{"compound": "Mo4SSeTe6", "space_group": "P3m1", "system": "neutral vacant Mo site (Va_Mo) (site 2 of 4), calculated in a cell of 36 atoms", "method": "DFT-LDA", "calculated HOMO-LUMO gap [eV]": 0.000}
{"compound": "cuprostibite (Cu2Sb)", "system": "(100)-oriented surface, 4.0 Å thick layer", "method": "PET-OMat-S (machine-learned potential)", "surface energy σ [J/m2]": 0.79}
{"compound": "Zn4MgS4Se", "space_group": "Cm", "system": "neutral vacant S site (Va_S) (site 4 of 4), calculated in a cell of 30 atoms", "method": "PBE0@PBE", "calculated widest DOS gap near the Fermi level E_F [eV]": 3.230, "calculated HOMO-LUMO gap [eV]": 3.230}
{"compound": "RuO2", "space_group": "P42/mnm", "system": "P substituting for O, 1 in 16", "method": "r²SCAN", "density of states within about 0.4 eV of the Fermi energy [states/eV per atom]": 0.608}
{"compound": "GeSiN2O", "space_group": "Cc", "system": "(010)-oriented surface, 8.5 Å thick layer", "method": "GGA-PBEsol", "ionisation energy [eV]": 6.61}
{"compound": "ZnCdSSe", "space_group": "P3m1", "system": "(11-20)-oriented surface, 8.2 Å thick layer", "method": "PBE0@PBE", "calculated energy band gap [eV]": 3.52, "experimental value": "Cd0.5Zn0.5S0.5Se0.5 (wurtzite, P63mc): band gap = 2.45 eV (film, 300 K, optical transmission)"}
{"compound": "TiNiGeV", "space_group": "Pmn21", "system": "(100)-oriented surface, 6.3 Å thick layer", "method": "optB86b-vdW", "density of states within about 0.2 eV of the Fermi energy [states/eV per atom]": 1.125, "spin polarisation in the vicinity of the Fermi level [%]": 18.33, "maximum spin magnetic moment on a single atom [μ_B]": 1.557}
{"compound": "Ga5AlAs4Sb2", "space_group": "P1", "system": "Ge substituting for Ga (site 3 of 5), 1 in 10", "method": "r²SCAN", "remark": "doubtful", "substitutional energy [eV]": 1.20}
{"compound": "3C-Ag", "system": "(111)-oriented surface, 9.6 Å thick layer", "method": "RPBE", "density of states within about 0.2 eV of the Fermi energy [states/eV per atom]": 0.305}
{"compound": "MoSnPtSe6", "space_group": "R3", "system": "two-dimensional (2D) nanosheet, 2-layer-thick film", "method": "r2SCAN+rVV10", "remark": "doubtful: the cells may differ in a second way, such as a distortion that only some of them made, so their differences needn't come from the stated change", "harmonic mean of the directional hole effective masses [m₀]": 1.096}
{"compound": "Al3InCu2", "space_group": "Fmm2", "method": "PET-OMat-S (machine-learned potential)", "lowest zone-center optical phonon frequency (negative if imaginary) [cm⁻¹]": 94.93}
{"compound": "γ-CuTi", "system": "(100)-oriented surface, 6.2 Å thick layer", "method": "SevenNet-l3i5 (machine-learned potential)", "surface energy σ [J/m2]": 1.86}
{"compound": "NiCoTiSi6", "space_group": "P3m1", "system": "neutral H interstitial (H_i), 36-site supercell, all Δμ = 0 relative to the elemental phases", "method": "GGA-PBE", "formation energy [eV]": 0.46}
{"compound": "In2Ga2P3Bi", "space_group": "Cm", "method": "GGA-PBEsol", "unit-cell parameter a [Å]": 13.86, "b lattice parameter [Å]": 4.090, "unit-cell parameter c [Å]": 7.231, "∠(a, c) of the conventional cell [degrees]": 99.98}
{"compound": "zinc-blende BP", "space_group": "F-43m", "system": "(110) surface, 6.4 Å film", "method": "WC", "ionisation energy [eV]": 5.59}
{"compound": "ScInN2", "space_group": "P3m1", "system": "(11-20)-oriented surface, 7.1 Å thick layer", "method": "GGA-PBE", "E_vac − E_CBM [eV]": 3.24}
{"compound": "Ti2S3Te", "space_group": "P3m1", "method": "PBE+D3(BJ)", "crystal density [g cm⁻³]": 4.436, "⟨d_NN⟩ [Å]": 2.482, "unit-cell parameter a [Å]": 3.364, "unit-cell parameter c [Å]": 12.21, "mean S–neighbor distance (3 nearest neighbors) [Å]": 2.422}
{"compound": "TiScN2", "space_group": "P3m1", "system": "S substitutional on N (S_N) (site 1 of 6), 5.56% S-doped", "method": "GGA-PBEsol", "unit-cell parameter a [Å]": 3.091, "unit-cell parameter c [Å]": 15.16, "doped-site bond distance d_avg, averaged over the 6 nearest neighbours [Å]": 2.385, "volume change per atom [%]": 3.082}
{"compound": "SnAu", "space_group": "Cmcm", "system": "As substitutional on Sn (As_Sn), -1.5% biaxial strain in the (11-20) plane, 1/16 doping", "method": "GGA-PBEsol", "unit-cell parameter a [Å]": 4.412, "b lattice parameter [Å]": 7.397, "unit-cell parameter c [Å]": 5.451, "doped-site bond distance d_avg, averaged over the 6 nearest neighbours [Å]": 2.785, "volume change per atom [%]": -0.692}
{"compound": "NaC", "space_group": "I41/acd", "system": "(110)-oriented surface, 9.5 Å thick layer", "method": "GGA-PBEsol", "ionisation energy [eV]": 4.90}
{"compound": "beta-quartz-type BeF2", "system": "(10-11)-oriented surface, 10.0 Å thick layer", "method": "GGA-PBEsol", "surface energy σ [J/m2]": 0.69}
{"compound": "GeS", "system": "I substitutional on S (I_S) in a sheet, 1/16 substitution", "method": "GGA-PBE", "substitutional energy [eV]": 1.48}
{"compound": "Li4SO", "space_group": "P4/mmm", "method": "GGA-PBE", "crystal density [g cm⁻³]": 1.790, "⟨d_NN⟩ [Å]": 2.193, "mean O–neighbor distance (8 nearest neighbors) [Å]": 2.162, "mean S–neighbor distance (8 nearest neighbors) [Å]": 2.350}
{"compound": "LiInTe2", "space_group": "P3m1", "system": "neutral In vacancy, 36-atom cell, from the pure elements", "method": "GGA-PBE", "formation energy [eV]": 1.84}